Calculations on NbNi9Ga2 intermetallic [P4/mmm] with PET-OMat-S (machine-learned potential) yield a single-crystal elastic constant C44 of 121.5 GPa, a polycrystalline Poisson's ratio ν (Hill average) of 0.296, a polycrystalline longitudinal sound velocity of 5.871 km s⁻¹, a v_t (polycrystal) of 3.160 km s⁻¹ and a Debye temperature derived from elastic moduli of 462.4 K.
Calculations on fluorite-type CoSi2 with r2SCAN yield a wavenumber of the lowest-lying optical phonon at the Brillouin zone centre (negative if imaginary) of 339.4 cm⁻¹.
With PBE, we obtain for Mn6RuPtO2 [P4/mmm] (remark: doubtful: it includes the strain energy of another functional's geometry) a formation energy from the elements of -0.41 eV per atom.
With rev-vdW-DF2, we obtain for ordered W0.5Mo0.5O3 [Pmc2_1] (biaxially strained by +1.5% in the (001) plane) a theoretical band gap E_g of 1.58 eV.
Calculations on sodium neodymium bismuth iodide (NaNdBiI) [P4/mmm] with r²SCAN+rVV10 yield a highest spin magnetic moment among all atomic sites of 3.026 μB.
With PBEsol, we obtain for calcium scandium niobium oxide (Ca2ScNbO6) [P4/mmm] an atomic volume of 12.7 Å^3/atom.
Calculations on ordered InTe0.5S0.5 [Fmmm] (biaxially strained by +2% in the (100) plane) with PBE yield an energy relative to the unstrained structure of 2.740 meV atom⁻¹ and a mean biaxial stress (tension positive) of 0.709 GPa.
With MACE-MPA-0 (machine-learned potential), we obtain for Li4Au2GaPb intermetallic [R3m] (biaxially strained by -2% in the (10-10) plane) an energy relative to the unstrained structure of 3.200 meV atom⁻¹ and a mean biaxial stress (tension positive) of -1.544 GPa.
With LDA, we obtain for ordered W0.75Mo0.25SSe [Pm] (under uniaxial strain of -1.5% in the [010] direction) a hole eff. mass (directional harmonic avg.) of 0.825 m0.
Calculations on wurtzite GaP (under uniaxial strain of +0.8% in the [11-20] direction) with PBEsol yield a wavenumber of the lowest-lying optical phonon at the Brillouin zone centre (negative if imaginary) of 73.15 cm⁻¹.
Calculations on TiCrN2 [P-6m2] (at 4 GPa) with r2SCAN (remark: doubtful: differences from other cells or methods may come from unequal k-meshes, smearings or other settings) yield a highest spin magnetic moment among all atomic sites of 1.415 μB.
With revPBE, we obtain for γ′-Ni3Al a net magnetic moment μ of 0.12 μ_B/atom. In experiments on it, the net moment is 0.0563 μB/atom (at a low temperature).
With PBEsol, we obtain for Mn2FeNi5 intermetallic [Pmmm] a formation energy from the elements of -0.03 eV per atom.
Calculations on BAlN2 [P-6m2] with SevenNet-l3i5+D3(BJ) (machine-learned potential) yield an atomic volume of 10.1 Å^3/atom.
With PBEsol, we obtain for ZrNbFe4 intermetallic [F-43m] (remark: doubtful: it includes the strain energy of another functional's geometry) a formation energy from the elements of -0.23 eV per atom.
Calculations on Ca4PBiO [I4mm] (constrained to the Ca4AsBiO lattice) with PBE (remark: without LO-TO splitting) yield a top zone-centre optical mode of 337 cm⁻¹.